Simulation summary

tetragonal radium chromium sulfide (RaCrS2) (P4/nmm, #129); HSE06; largest spin moment on one atom: 3.440 μB
monoclinic Co2 Ge3 O8 (C2/m, #12), (100) surface, film thickness 14.3 Å; HISS; largest spin moment on one atom: 2.683 μB
trigonal cadmium manganese bromide (CdMn2Br6) (P-31m, #162); HISS; largest spin moment on one atom: 4.696 μB
nickel bismuth fluoride (NiBi2F8), ultrathin sheet; r2SCAN; largest spin moment on one atom: 1.751 μB
VPt2S3Se3 (Cm), sheet, 2 layers; LDA (remark: doubtful: the smearing may have much effect on the result); largest spin moment on one atom: 0.986 μB
In2MnNiO6 (P21/c), (010) surface, 5.3 Å film; r2SCAN (remark: doubtful: the result may have an error that comes from the set-up or the analysis); largest spin moment on one atom: 2.613 μB
trigonal barium hafnium manganese oxide (Ba3Hf2MnO9) (P-3m1, #164); r2SCAN; largest spin moment on one atom: 2.795 μB
rhombohedral barium lanthanum ruthenium oxide (Ba2LaRuO6) (R-3, #148); r2SCAN+D3(BJ) (remark: not the ground state); largest spin moment on one atom: 1.819 μB [experimental value: Ba2LaRuO6 (P-1): ordered moment = 1.96 μB (powder, for Ru, neutron diffraction)]
trigonal Fe1 I1 O6 Rb1 (P312, #149), (11-20) surface, film thickness 10.1 Å; vdW-DF-cx; largest spin moment on one atom: 3.038 μB
VSn2S4Se2 (C2/m); HSE06+D3(BJ); largest spin moment on one atom: 1.100 μB
K2MnH6 (Fm-3m), Bi substituting for Mn, 1 in 4; PBEsol; largest spin moment on one atom: 2.456 μB
rhombohedral potassium gadolinium sulfide (KGdS2) (R-3m, #166); r2SCAN; largest spin moment on one atom: 6.766 μB